First-principles data

Lu2GaAlO6 (space group R3) was studied in PBE, where its calculated band gap equals 4.2 eV.
Within PBE, trigonal CGe2Si2Ta (space group P3m1) (-3% (0001) biaxial strain) is found to have a calculated band gap of 0.0 eV.
tetragonal Ga2InP3 (space group I-4m2) was studied in PBEsol, where its calculated band gap equals 1.1 eV.
trigonal O6PPbSb (space group P312) was studied in mBJ, where its calculated band gap equals 3.8 eV.
trigonal C2PdRb2 (space group P-3m1) (+1.5% (0001) biaxial strain) was studied in GW (G0W0 from LDA), where its calculated band gap equals 2.3 eV. As measured, C2PdRb2 (P-3m1) has an optical gap of 2.77 eV (at the absorption edge's inflection point, at an unstated temperature, by diffuse reflectance, on a powder).
Within HSE06, orthorhombic GeS (space group Pnma) is found to have a calculated band gap of 2.0 eV. As measured, GeS (Pnma) has a band gap of 1.59 eV (single crystal, room-temperature absorption).
D023 Al3Hf was studied in revTPSS, where its calculated band gap equals 0.0 eV. In the lab, it shows a band gap of 0 eV (metallic, no gap).
Within PBE, cubic perovskite O3PbTi is found to have a calculated band gap of 1.6 eV.
Within LAK, a two-dimensional crystal of AlInO3 (at the lattice parameters of GaAlO3) is found to have a calculated band gap of 1.4 eV.
tetragonal AuNaSe (space group P4/nmm) (at the lattice parameters of NaAgSe) was studied in B3LYP (remark: doubtful: the run may have ended in a false, metastable or unconverged electronic or spin state), where its calculated band gap equals 0.0 eV.
tetragonal LuNbO2Se2 (space group P-4m2) (4 GPa) was studied in PBE, where its calculated band gap equals 0.0 eV.
hexagonal STeW (space group P-6m2) was studied in HSE06 (remark: doubtful: the step to a band edge, which was taken from another method's bands, may not hold here), where its calculated band gap equals 0.2 eV.
Within r²SCAN, α-MoO3 (space group Pnma) is found to have a calculated band gap of 2.1 eV. In the lab, MoO3 (Pnma) shows a band gap of 3.2 eV (orthorhombic alpha-MoO3).
tetragonal ordered ZnS0.5Se0.5 (space group P-4m2) was studied in HSE06@PBE, where its calculated band gap equals 2.5 eV.
Within PBE0@PBE, corundum-type In2O3 (space group R-3c) (2 GPa) is found to have a calculated band gap of 3.4 eV. Experiment gives In2O3 (corundum type, R-3c) at ambient pressure a band gap of 3.0 eV (approximate).
Within GLLB-SC, SnSi5Ge6 (space group P-4m2) is found to have a calculated band gap of 0.6 eV.